Computed values

## cubic Cs2AgCoF6 (space group Fm-3m, No. 225)
GGA-PBEsol results
volume per atom: 16.3 Å^3/atom

## hexagonal Ge3Sn3N8 (space group P-6, No. 174), +2.4% biaxial strain in the (0001) plane
GGA-PBE results
volume per atom: 15.3 Å^3/atom

## orthorhombic lead metatantalate (space group Pnma, No. 62), +0.8% uniaxial strain along [001]
PET-OMAD-S (machine-learned potential) results
volume per atom: 13.4 Å^3/atom

## tetragonal Nb2S5 (space group I4/mmm, No. 139)
SevenNet-l3i5 (machine-learned potential) results
volume per atom: 35.4 Å^3/atom

## delta-Ni5Ga3
GGA-PBEsol results
volume per atom: 11.4 Å^3/atom
expt.: volume 11.92 Å³/atom (diffraction)

## YReRu2Si2 (space group Cmmm)
optB88-vdW results
volume per atom: 16.6 Å^3/atom

## trigonal Ge3Sn (space group P-3m1, No. 164), +1.6% biaxial strain in the (0001) plane
GGA-PBE results
volume per atom: 27.6 Å^3/atom

## alpha-caesium lead bromide, -1.5% biaxial strain in the (111) plane
GGA-PBEsol results
volume per atom: 40.0 Å^3/atom
expt.: unstrained CsPbBr3 (Pm-3m): volume 40.45 Å³/atom (diffraction)

## monoclinic Ag3Cu3Sn2 (space group Pm, No. 6)
GGA-PBE results
volume per atom: 17.1 Å^3/atom

## tetragonal MoVAl (space group I4mm, No. 107)
optB88-vdW results
volume per atom: 14.9 Å^3/atom

## cubic LiMgPdHg (space group F-43m, No. 216)
GGA-PBEsol results
volume per atom: 16.8 Å^3/atom

## layered LiNiO2 (space group R-3m), +1.2% biaxial strain in the (0001) plane
GGA-PBE results
volume per atom: 8.8 Å^3/atom